δ′-NbN (P63/mmc) was studied in PBEsol, where its lattice constant a equals 2.958 angstrom, its unit-cell parameter c equals 5.510 angstrom, its density equals 8.505 g/cm³, its mean nearest-neighbor separation equals 2.194 angstrom, its min. N–1NN distance equals 2.194 angstrom and its longest N–neighbour distance in the first coordination sphere equals 2.194 angstrom. In experiments on it, a = 2.968, c = 5.535 Å (δ (NbN II), hexagonal, X-ray powder diffraction). In experiments on NbN (hexagonal), the density is 8.43 g/cm³.
wurtzite silicon carbide (+0.8% biaxial strain in the (0001) plane) was studied in PBEsol, where its lattice constant a equals 3.102 angstrom, its unit-cell parameter c equals 5.042 angstrom, its density equals 3.169 g/cm³, its mean nearest-neighbor separation equals 1.896 angstrom, its min. C–1NN distance equals 1.896 angstrom and its longest C–neighbour distance in the first coordination sphere equals 1.900 angstrom. In the lab, unstrained SiC (2H wurtzite, P63mc) shows a density of 3.2 g/cm³ (single crystal, X-ray density, X-ray diffraction). In the lab, unstrained SiC (2H, P63mc) shows a = 3.08 Å (approximate value).
Within PBEsol, Mo2W (I4/mmm, #139) is found to have a lattice constant a of 3.138 angstrom, a unit-cell parameter c of 9.423 angstrom, a density of 13.45 g/cm³ and a mean nearest-neighbor separation of 2.718 angstrom.
Within PBEsol, PbTiO3 (lead titanate) (P4mm, #99) (+2% biaxial strain in the (001) plane) is found to have a lattice constant a of 3.949 angstrom, a unit-cell parameter c of 4.011 angstrom, a density of 8.045 g/cm³, a mean nearest-neighbor separation of 2.019 angstrom, a min. Pb–1NN distance of 2.542 angstrom and a longest Pb–neighbour distance in the first coordination sphere of 2.817 angstrom. Experiment gives unstrained PbTiO3 (P4mm) a density of 7.94 g/cm³. Experiment gives unstrained PbTiO3 (tetragonal perovskite, P4mm) a = 3.902, c = 4.156 Å (single crystal, 298 K, neutron diffraction).
xenotime-type lutetium phosphate was studied in PBEsol, where its lattice constant a equals 6.796 angstrom, its unit-cell parameter c equals 5.952 angstrom, its density equals 6.524 g/cm³ and its mean nearest-neighbor separation equals 1.665 angstrom. Experiment gives it a = 6.79, c = 5.956 Å (298 K, diffraction) and a density of 6.5 g/cm³ (single crystal, Ce-activated).
Within PBEsol, AsKZn (P63/mmc, #194) (+1% uniaxial strain along [0001]) is found to have a lattice constant a of 4.194 angstrom, a unit-cell parameter c of 10.27 angstrom, a density of 3.810 g/cm³, a mean nearest-neighbor separation of 2.790 angstrom, a min. As–1NN distance of 2.421 angstrom and a longest As–neighbour distance in the first coordination sphere of 2.421 angstrom. Experimentally, unstrained AsKZn (P63/mmc) has a = 4.23, c = 10.234 Å (diffraction).
cubic indium arsenide (F-43m, #216) (at 1.5 GPa) was studied in PBEsol, where its lattice constant a equals 6.037 angstrom, its density equals 5.727 g/cm³, its mean nearest-neighbor separation equals 2.614 angstrom, its min. As–1NN distance equals 2.614 angstrom, its longest As–neighbour distance in the first coordination sphere equals 2.614 angstrom and its ΔV/V_0 equals -2.485 %. Experiment gives InAs (F-43m) at ambient pressure a density of 5.67 g/cm³. Experiment gives InAs (cubic, F-43m) at ambient pressure a = 6.059 Å (300 K).
cubic boron arsenide (F-43m, #216) was studied in PBEsol, where its lattice constant a equals 4.778 angstrom, its density equals 5.222 g/cm³ and its mean nearest-neighbor separation equals 2.069 angstrom. Experimentally, it has a = 4.777 Å and a density of 5.22 g/cm³ (zincblende, 300 K).
Within r2SCAN, ordered Hf0.5Zr0.5N (P4/nmm, #129) is found to have a lattice constant a of 3.223 angstrom, a unit-cell parameter c of 9.109 angstrom, a density of 10.45 g/cm³ and a mean nearest-neighbor separation of 2.248 angstrom.
antifluorite rubidium selenide (Fm-3m, #225) (at 2 GPa) was studied in PBEsol, where its lattice constant a equals 7.680 angstrom, its density equals 3.664 g/cm³, its mean nearest-neighbor separation equals 3.326 angstrom, its min. Rb–1NN distance equals 3.326 angstrom, its longest Rb–neighbour distance in the first coordination sphere equals 3.326 angstrom and its ΔV/V_0 equals -9.777 %. Measurements on Rb2Se (Fm-3m) at ambient pressure find a = 8.019 Å (diffraction) and a density of 3.22 g/cm³.
wurtzite indium nitride (P63mc, #186) (+4.5% biaxial strain in the (0001) plane) was studied in PBEsol, where its lattice constant a equals 3.690 angstrom, its unit-cell parameter c equals 5.483 angstrom, its density equals 6.617 g/cm³, its mean nearest-neighbor separation equals 2.179 angstrom, its min. In–1NN distance equals 2.179 angstrom and its longest In–neighbour distance in the first coordination sphere equals 2.203 angstrom. Experiment gives unstrained InN (wurtzite, P63mc) a = 3.545, c = 5.703 Å (298 K) and a density of 6.81 g/cm³ (300 K).
Within PBEsol, antifluorite sodium selenide (Fm-3m, #225) (+0.5% biaxial strain in the (111) plane) is found to have a lattice constant a of 6.786 angstrom, a density of 2.656 g/cm³, a mean nearest-neighbor separation of 2.928 angstrom, a min. Na–1NN distance of 2.928 angstrom, a longest Na–neighbour distance in the first coordination sphere of 2.942 angstrom and a strain along the (111) plane normal of -0.333 %. In experiments on unstrained Na2Se (Fm-3m), the density is 2.625 g/cm³ (283 K). In experiments on unstrained Na2Se (antifluorite, Fm-3m), a = 6.823 Å.